Calculated properties

Calculations on LuZnSn (space group F-43m) (keeping the LuAuSn lattice) with DFT-PBEsol yield a lowest Γ-point phonon frequency excluding acoustic modes (imaginary reported as negative) of 117.7 1/cm.
Calculations on HfMoN$_{2}$ (space group P-6m2) with DFT-r2SCAN yield a ρλ perpendicular to the c-axis of 10.27 10⁻¹⁶ Ω m² and a ρ$_{0λ}$ along c of 15.60 10⁻¹⁶ Ω m².
With DFT (LDA), we obtain for body-centered cubic rubidium ((001)-plane biaxial strain: +1.6%) a density of states within about 0.2 eV of the Fermi energy of 0.888 states/eV per atom and a ⟨v$_{F}$⟩ of 7.029 10⁵ m/s.
Calculations on w-boron nitride ((10-10)-plane biaxial strain: -1.2%) with DFT (LDA) yield a theoretical minimum direct energy gap of 8.063 eV. When BN (hexagonal (h-BN), P63/mmc) is measured, the smallest direct gap is 6.45 eV (film, doped, 300 K, photocurrent excitation spectroscopy).
Calculations on B1 lanthanum arsenide with DFT-PBEsol yield a G$_{Hill}$ of 41.90 GPa, a Young's modulus (Voigt–Reuss–Hill average) of 105.1 GPa, an elastic constant C$_{11}$ of 168.6 GPa, an elastic constant C$_{12}$ of 22.67 GPa, an elastic constant C$_{44}$ of 28.41 GPa and a highest zone-center phonon frequency of the computed cell of 153.5 1/cm.
With DFT-PBEsol, we obtain for Sr3Al2Si2 (space group Immm) (on the lattice of Ba3Al2Si2) a density of states within about 0.2 eV of the Fermi energy of 0.311 states/eV per atom.
With DFT-PBEsol, we obtain for Hf$_{4}$C$_{3}$N (space group Pm-3m) a bulk modulus of 266 GPa.
With DFT-PBEsol, we obtain for MgZnO$_{2}$ (space group P4/mmm) ((001)-plane biaxial strain: +1.2%) a CBM effective mass of 0.23 m0.
Calculations on sylvite (potassium chloride) with PBE+D3(BJ) yield a G$_{Hill}$ of 10.10 GPa, a Young's modulus (Voigt–Reuss–Hill average) of 25.66 GPa, an elastic constant C$_{11}$ of 45.68 GPa, an elastic constant C$_{12}$ of 5.06 GPa and an elastic constant C$_{44}$ of 6.07 GPa. In the lab, it shows a shear modulus of 9.4 GPa (sylvite, isotropic polycrystal average), a Young's modulus of 24 GPa (single crystal, 298 K, forged), a C11 of 39.8 GPa (rock-salt, single crystal, 293 K), a C12 of 6.6 GPa (rocksalt) and a C44 of 6.3 GPa (cubic, single crystal).
With WC, we obtain for ZrV (space group Pm-3m) a total magnetic moment per atom of 0.95 μB/atom.
Calculations on B2 PdCu (P = 10 GPa) with DFT-r2SCAN (remark: doubtful) yield a density of states within about 0.2 eV of the Fermi energy of 0.563 states/eV per atom.
With PBEsol on HSE06 bands + spin-orbit coupling, we obtain for BeZnSeTe (space group P3m1) (-1.5% biaxial strain in the (0001) plane) a 300 K electron mobility averaged over x, y and z of 872.5 cm²/Vs, an electron mobility at 300 K averaged over directions in the strained plane of 835.0 cm²/Vs, a cross-plane electron mobility (normal to the strained plane, 300 K) of 947.6 cm²/Vs, an isotropically averaged hole mobility (T = 300 K) of 245.3 cm²/Vs, a μ$_{h}$ (strain-plane average, 300 K) of 318.1 cm²/Vs and a component of the hole mobility tensor normal to the strained plane at 300 K of 99.75 cm²/Vs.